First-principles data

| Crystal | Symmetry | Case | Theory | Remark | Calculated E_gap [eV] | lab value |
|---|---|---|---|---|---|---|
| HfTiO4 | P-4m2 | on the lattice of HfZrO4 | HSE06 hybrid DFT | - | 3.53 | HfTiO4 (orthorhombic, Pbcn): optical gap = 3.42 eV (film, annealed, indirect allowed transition, XPS Hf:Ti 0.38:0.62, optical absorption) |
| BAlSbAs | Pmc21 | Pm site ordering, fraction of unlike pairs = 67% | DFT-LDA | - | 0.00 | - |
| ordered W0.75Mo0.25O3 | P4/mmm | uniaxial strain ∥ [001]: -2% | DFT (PBEsol) | - | 0.19 | - |
| In3AsSb2 | Imm2 | +1.5% (001) biaxial strain | DFT (PBEsol) | - | 0.00 | - |
| ZrO2 | Pca21 | uniaxial strain ∥ [001]: +2.25% | PBE0@PBE | - | 6.51 | unstrained ZrO2 (P21/c): band gap = 5.5 eV |
| NaFeSn2O6 | C2/c | -0.8% (001) biaxial strain | DFT (PBEsol) | not the ground state | 0.45 | - |
| MnVAs2Br2 | Pm | - | revPBE | - | 0.00 | - |
| Cu3In5Sn3Sb | Amm2 | +1.6% strain along the [010] axis, no transverse cell relaxation | revPBE+D3(BJ) | - | 0.00 | - |
| ordered Si0.5Ge0.125Sn0.375 | P2 | -2% (001) biaxial strain | r2SCAN meta-GGA | - | 0.00 | - |
| Li2ScYS4 | C2/m | - | GW (G₀W₀@PBE) | - | 3.19 | - |
| MgSiN2 | R-3m | - | HSE06@PBE | - | 5.74 | MgSiN2 (wurtzite-type superstructure, orthorhombic, Pna21): band gap = 5.6 eV (powder, X-ray absorption and emission spectroscopy) |
| NiWO4 | P2/c | +1.5% (001) biaxial strain | r2SCAN meta-GGA | - | 1.76 | unstrained NiWO4 (wolframite, P2/c): band gap = 2.97 eV |
| ordered Hf0.5Zr0.5O2 | P-4m2 | - | PBE0 | - | 6.72 | - |
| InGaO3 | R32 | - | DFT (PBEsol) | - | 1.67 | InGaO3 (β-Ga2O3 type, C2/m): band gap = 3.3 eV (approximate) |
| InAl2BN4 | Pm | - | DFT (PBEsol) | - | 2.13 | - |
| hexagonal K3Sb | - | - | DFT (PBE) | - | 0.46 | band gap = 1.1 eV (hexagonal, n-type photocathode) |
| HfTi7Si7Ge | Pm | +4.5% biaxial strain in the (001) plane, other dimensions held | DFT (PBE) | - | 0.00 | - |
| ThB6 | Pm-3m | -0.8% biaxial strain in the (001) plane | r²SCAN+SOC | - | 0.00 | unstrained ThB6 (CaB6 type, Pm-3m): band gap = 0 eV (a metal, no gap) |
| ScGaO3 | R32 | - | B3LYP+D3(BJ) | - | 5.72 | - |
| ZrNCl | R-3m | - | HSE06 hybrid DFT | - | 2.75 | band gap = 3.0 eV |
| Cd2MgSe3 | I-4m2 | - | GLLB-SC | - | 2.40 | - |
| Hg2STe | R3m | on the lattice of Cd2STe | HSE06 hybrid DFT | - | 0.00 | - |
| FeCoGa2 | Pmc21 | - | vdW-DF-cx | - | 0.00 | - |
| ZrOS | P-4m2 | - | HSE06@PBE | - | 2.95 | - |